Computed values

SrIn2Ag (P4/mmm) / PET-OMat-S (machine-learned potential) / min. optical phonon freq. at Γ (imag. as negative): 65.03 cm-1
ZnGeCSe (I2_12_12_1), ε_biax = +3% in the (100) plane / DFT-PBEsol / lattice constant a: 4.747 Å / length of lattice vector b: 5.256 Å / unit cell dimension c: 10.92 Å / ρ: 5.583 g/cm^3 / mean nearest-neighbour distance: 2.119 Å / distance from germanium to the closest atom in its first coordination shell: 1.973 Å
monoclinic KO3Cl (P21/m) / DFT-PBEsol / formation energy per atom: -0.85 eV per atom; vs experimental value: formation enthalpy -397.7 kJ/mol (298.15 K, National Bureau of Standards evaluation of thermochemical measurements)
TiSnPbSrO6 (I-4) / SevenNet-l3i5 (machine-learned potential) / V/N: 13.2 Å³ per atom
3R-MoSSe / DFT (LDA) / V/N: 18.0 Å³ per atom
TaNb3P4 (P1), C2 order / DFT-r2SCAN / lattice constant a: 4.715 Å / length of lattice vector b: 4.715 Å / unit cell dimension c: 6.183 Å / ρ: 7.626 g/cm^3 / mean nearest-neighbour distance: 2.534 Å
Li3As (P6/mmm) / HSE06@PBE / calculated lowest direct bandgap: 1.811 eV
ZnMg2O3 (P3m1), P3m1 atomic arrangement with 33% mixed pairs / LAK / calculated lowest direct bandgap: 2.730 eV
FeTe2 (P6_3/mmc) / DFT-PBE / net magnetization: 0.57 μ_B/atom
Zn2Hg2CdTe5 (Imm2), +1.5% uniaxial strain parallel to [100] / PET-OMAD-S+D3(BJ) (machine-learned potential) / min. optical phonon freq. at Γ (imag. as negative): 10.99 cm-1
TiSiC2 (P3m1) / SevenNet-0 (machine-learned potential) / formation energy per atom: -0.26 eV per atom
WMoTe4 (P-6m2), at 3 GPa / GW (G₀W₀@PBE) / calculated band gap Eg: 0.84 eV
AgAsF4 (Cmmm), at 8 GPa / BLYP / V/N: 15.3 Å³ per atom
Ga2Cd3O6 (R3m), -1.5% uniaxial strain parallel to [11-20] / DFT-PBE / V/N: 13.8 Å³ per atom
zinc-blende GaP (F-43m) / GFN1-xTB (tight binding) (remark: without LO-TO splitting) / highest optical phonon frequency at Γ: 300 cm-1; vs experimental value: highest zone-centre phonon 367.3 cm⁻¹ (zinc blende, 300 K, Raman scattering)
Ti3SrBa2O9 (Pmm2), -1.2% uniaxial strain parallel to [001] / DFT-PBE / lattice constant a: 3.985 Å / length of lattice vector b: 11.95 Å / unit cell dimension c: 4.098 Å / ρ: 5.529 g/cm^3 / mean nearest-neighbour distance: 2.086 Å / distance from strontium to the closest atom in its first coordination shell: 2.686 Å
Al2YLaO6 (I-42m) / DFT-PBE / average electron effective mass: 0.64 m₀
NaCl-type SnSe / DFT-PBE / V/N: 27.7 Å³ per atom; vs experimental value: volume 27.27 Å³/atom (diffraction)
MoSiC2 (P63mc), +2% biaxial strain in the (0001) plane / DFT-PBEsol / lattice constant a: 3.154 Å / unit cell dimension c: 10.99 Å / ρ: 5.193 g/cm^3 / mean nearest-neighbour distance: 1.944 Å / distance from silicon to the closest atom in its first coordination shell: 1.906 Å / first-shell Si bond distance (max.): 1.940 Å
La3YO6 (P3m1), -3% uniaxial strain along [1-100] / HSE06@PBE / calculated lowest direct bandgap: 5.905 eV
AlPtCo (P3m1) / PET-OMat-S (machine-learned potential) / min. optical phonon freq. at Γ (imag. as negative): 88.08 cm-1
CrBr3, 2D slab, biaxial strain ε∥ = +1.5% / WC / net magnetization: 0.75 μ_B/atom
delta′-NbN / DFT-PBE / D(E) averaged from about 0.2 eV below to about 0.2 eV above EF: 0.197 states/eV per atom / mean magnitude of the group velocity on the Fermi surface: 4.758 10⁵ m/s
ordered Mg0.5Hg0.5F2 (Cmmm), ε_biax = +0.8% in the (100) plane / HSE06@PBE / calculated lowest direct bandgap: 4.368 eV
CuCdF3 (P2/m) / HSE06+D3(BJ) / calculated lowest direct bandgap: 3.086 eV
Re4S5SeTe2 (P3m1), at 2 GPa / r²SCAN+D3(BJ) (remark: doubtful) / unit cell dimension c: 25.01 Å
BaSrZr2O6 (Imm2), at 16 GPa / HSE06@PBE / calculated lowest direct bandgap: 5.636 eV
body-centered cubic W / DFT-r2SCAN / c44: 151.1 GPa / Poisson's ratio from the Hill-averaged bulk and shear moduli: 0.286 / polycrystalline longitudinal sound velocity: 5.274 km/s / aggregate shear-wave velocity VS: 2.886 km/s / θD from elastic constants: 381.0 K; vs experimental value: C44 152 GPa (cubic, single crystal), Poisson's ratio 0.28 (polycrystal, 295 K), longitudinal speed of sound 5.2 km/s (298 K), transverse speed of sound 2.909 km/s (cubic, 0 K), Debye temperature 312 K (298 K)
B3AlN2Sb2 (Pmm2) / PET-OMAD-S (machine-learned potential) / formation energy per atom: 0.21 eV per atom
Cr2FeO5 (Amm2) / PBE+U / lattice constant a: 9.884 Å / length of lattice vector b: 3.777 Å / unit cell dimension c: 9.826 Å
AlIn5P6 (Pm), ε_biax = -2% in the (001) plane / HSE06@PBE / calculated band gap Eg: 1.51 eV
AlAg2Li (Fm-3m) / DFT (LDA) / D(E) averaged from about 0.2 eV below to about 0.2 eV above EF: 0.261 states/eV per atom / mean magnitude of the group velocity on the Fermi surface: 12.43 10⁵ m/s